Formula, Symmetry, Case, Functional, Mean atomic volume [Å³ per atom], measured
WCoPt, Imm2, -, LDA, 13.2, -
ScAt₃, Cmcm, -, r2SCAN+D3(BJ), 40.6, -
SnSb2Te4, R-3m, +2.4% biaxial strain in the (0001) plane, rVV10, 34.8, unstrained SnSb2Te4 (R-3m): volume = 31.94 Å³/atom (diffraction)
HfCu₄Zn, F4̄3m, -, HISS+SOC, 13.7, -
hexagonal InGaO₃, P6₃/mmc, -, HSE06, 11.5, volume = 11.42 Å³/atom (diffraction)
TaNb₂Mo₅, I4/mmm, -, HSE12+SOC, 16.2, -
Y₃Ag, P4/mmm, -, optB86b-vdW, 27.6, -
AlZn₂SbSO₅, P1, -, PBEsol, 11.8, -
Cs₂NaWF₆, Fm3̄m, -, PET-MAD-S 1.6 (machine-learned potential), 16.9, -
Fe₂AlSi, P4/mmm, (100) plane strained biaxially by -1.2%, PBEsol, 10.6, -
CsNaCdTe2, I-4m2, -, LDA, 33.0, -
Ti₆ZnSb₂, P6̄2m, -, PBEsol, 17.5, -
NiAs-type MgSe, P63/mmc, +2% biaxial strain in the (0001) plane, WC, 21.0, -
LiYSe2, P4/mmm, -, r²SCAN, 23.0, -
AlB2-type magnesium diboride, P6/mmm, -, r²SCAN, 9.5, volume = 9.68 Å³/atom (diffraction)
thortveitite-type scandium digermanate, C2/m, -, r²SCAN, 12.5, -
LaAgO, P4/nmm, -, BLYP, 22.9, -
SrCaCl₂Br₂, P1̄, -, r²SCAN, 30.6, -
BaMgSbF, P4/nmm, -, PET-OMAD-S (machine-learned potential), 25.3, -
ordered Zr₀.₂₅Ti₀.₇₅Si, Cm, +2% uniaxial deformation along [100], PBEsol, 15.4, -
LiLuC2O6, R-3, +2.4% uniaxial strain along [0001], r2SCAN+D4, 10.5, -
3R-niobium(IV) selenide, -, (0001) plane strained biaxially by +1%, LDA, 21.0, unstrained NbSe2 (R3m): volume = 21.62 Å³/atom (diffraction)
MgZnSe2, R3m, at 6 GPa, PBEsol, 22.2, -
Mg₂CdPd₃Zn₂, Immm, -, r2SCAN+rVV10, 15.4, -
SiC₂N₄, Pn3̄m, external pressure of 3 GPa, PET-OMAD-S (machine-learned potential), 20.6, -
ScGa₂AlN₄, P2/m, -, PBEsol, 9.6, -
AgCNS, Pnnm, -, LDA, 18.3, volume = 20.16 Å³/atom (diffraction)
MgMoN2, P63/mmc, -0.8% uniaxial strain along [11-20], r²SCAN, 9.6, "unstrained MgMoN2 (P63/mmc): volume = 9.68 Å³/atom (298 K, diffraction)"
Mo₂Ge, P4/nmm, -, r²SCAN, 15.6, -
SrCrF6, R-3m, -, WC, 12.2, volume = 12.52 Å³/atom (diffraction)
Sr₂CdO₂ClBr, I4mm, -, r2SCAN+D3(BJ), 20.5, -
Ga₄P₃Bi, R3m, -, PBEsol, 22.7, -